First-principles data

* FeTi6SbO16 in C2/m: r2SCAN+U bulk modulus 226 GPa
* defect chalcopyrite mercury gallium selenide: r2SCAN+rVV10 bulk modulus 41 GPa; vs measured: bulk modulus 39 GPa (powder, high-pressure XRD to 13.2 GPa in methanol-ethanol)